DFT results

Calculations on trigonal W2Sn3S5Se5 (P3m1) with LDA yield a cell volume per atom of 21.2 Å^3/atom.
With PET-OMat-S (machine-learned potential), we obtain for Pb2P2S7 (C2) (-0.5% uniaxial strain along [001]) (remark: doubtful: it relaxed to a cell whose proportions differ from the given one's by over 8%) a cell volume per atom of 27.6 Å^3/atom.
Calculations on monoclinic Ti3Nb2Ru5 (P2/m) (-0.8% uniaxial strain along [100]) with r2SCAN yield a cell volume per atom of 14.9 Å^3/atom.
With PBE, we obtain for wurtzite SiGe (P63mc) a cell volume per atom of 21.9 Å^3/atom.
Calculations on spinel CuRh2Se4 (-0.8% biaxial strain in the (001) plane) with PBEsol yield a cell volume per atom of 19.0 Å^3/atom.
With PBEsol, we obtain for hexagonal HfSiC2 (P63mc) a cell volume per atom of 13.0 Å^3/atom.
With r2SCAN, we obtain for Ca3In (Fm-3m) (+0.75% biaxial strain in the (111) plane) a cell volume per atom of 32.9 Å^3/atom.
Calculations on orthorhombic SnSe (Pnma) with PBEsol yield a cell volume per atom of 25.7 Å^3/atom. In experiments on SnSe (Fm-3m), the volume is 27.27 Å³/atom (diffraction).